[r2SCAN] NaCuTe (space group P6₃/mmc, No. 194): volume = 24 Å³ per atom [measured: NaCuTe (P4/nmm): volume = 22.73 Å³/atom (diffraction)]
[r2SCAN] SrZn₁₂ (space group Ima2, No. 46): volume = 17 Å³ per atom
[r2SCAN] YOs₂B₂ (space group Fddd, No. 70): volume = 15 Å³ per atom
[r2SCAN] Ta₁₀C₉ (space group C2/m, No. 12): volume = 12 Å³ per atom
[HSE06] Ca₁₁Sb₁₂O₄₁ (space group P3m1, No. 156): volume = 13 Å³ per atom
[r2SCAN] tantalum diantimonide (space group C2/m, No. 12): volume = 23 Å³ per atom
[r2SCAN] Y2Mg7Sn (space group P4/mmm): volume = 25 Å³ per atom
[r²SCAN+rVV10] Sr₃BiAs₃ (space group P2₁3, No. 198): volume = 30 Å³ per atom
[r2SCAN] La₂Ir₂O (space group Fd3̄m, No. 227): volume = 19 Å³ per atom
[r2SCAN] Ti4C3Bi (space group P63/mmc): volume = 13 Å³ per atom
[r²SCAN+D4] Y₂Ge₂Te₅ (space group P3̄m1, No. 164): volume = 31 Å³ per atom
[r²SCAN+U] Ni₁₃FeO₁₄ (space group P1̄, No. 2): volume = 9 Å³ per atom
[r2SCAN] MgFe₂Ir₄Be (space group I4₁/amd, No. 141): volume = 13 Å³ per atom
[r2SCAN] Ir2Ga (space group Pm): volume = 14 Å³ per atom
[r2SCAN] CaNi7Pt56 (space group Fm-3m): volume = 15 Å³ per atom
[r²SCANh] Ti₈Si₁₆O₄₇Se (space group P1, No. 1): volume = 12 Å³ per atom
[r²SCAN+rVV10] vulcanite CuTe (space group Pmmn): volume = 23 Å³ per atom [measured: volume = 22.45 Å³/atom (diffraction)]
[HSE06] LiGdMgSiO₄F₂ (space group I4₁/acd, No. 142): volume = 11 Å³ per atom
[r2SCAN] AgInSi₂As₄ (space group I4̄, No. 82): volume = 24 Å³ per atom
[r2SCAN] TbMoSi (space group Pmmn, No. 59): volume = 20 Å³ per atom
[r²SCAN+rVV10] K₂PbSnBr₂Cl₄ (space group P2₁/c, No. 14): volume = 31 Å³ per atom
[HSE06] Ga₃Al₄SbAs₆ (space group Imm2, No. 44): volume = 24 Å³ per atom
[r2SCAN] Sc₅Hf₂Ta₃Os₁₀ (space group R3̄m, No. 166): volume = 16 Å³ per atom
[r²SCAN+rVV10] HfSnO₃ (space group R3̄, No. 148): volume = 17 Å³ per atom